Formula	Symmetry	Case	Method	Atomic volume [Å3/atom]	expt.
BaAgNiAl₅	C2/m, No. 12	under uniaxial strain of -1.5% in the [010] direction	DFT (PBEsol)	18.9	-
TiTaO4	I-4m2	-0.8% biaxial strain in the (001) plane	r2SCAN meta-GGA	12.5	-
TiW2CrN4	P3m1	P3m1 order with 9% unlike pairs	r2SCAN meta-GGA	9.6	-
Ir₂InB	Cmcm, No. 63	-	PET-OMat-S (machine-learned potential)	14.1	-
CaTiP2O8	C2/m	-	DFT (PBEsol)	12.2	-
ordered NbCo₂Al₀.₅Ga₀.₅	I-4m2, No. 119	-	r2SCAN meta-GGA	12.7	-
AuTaBr6	R-3	-	r2SCAN meta-GGA	28.9	-
KBaMo₆S₆	P-6, No. 174	-	PET-OMAD-S (machine-learned potential)	20.3	-
Cd₆S₂Se₃Te	Pm, No. 6	under uniaxial strain of +1.6% in the [001] direction	PET-MAD-S 1.6 (machine-learned potential)	28.8	-
Ni3In	P63/mmc	-	r2SCAN+rVV10	12.5	-
phenanthrene (C₁₄H₁₀)	-	under 2 GPa	r2SCAN+D3(BJ)	8.4	C14H10 (P21) at ambient pressure: volume 10.09 Å³/atom (diffraction)
Ta₄Au	I4/m, No. 87	-	r2SCAN meta-GGA	17.9	-
V6NiGa	Pm-3	-	r2SCAN meta-GGA	13.0	-
VTaNbN₃	P3m1, No. 156	under 12 GPa	DFT (PBEsol)	9.5	-
Rh2Pt3	R-3m	-	PET-OMat-S (machine-learned potential)	15.0	-
RuO2	C2/m	+1% biaxial strain in the (001) plane	DFT (PBEsol)	11.0	unstrained RuO2 (P42/mnm): volume 10.45 Å³/atom (diffraction)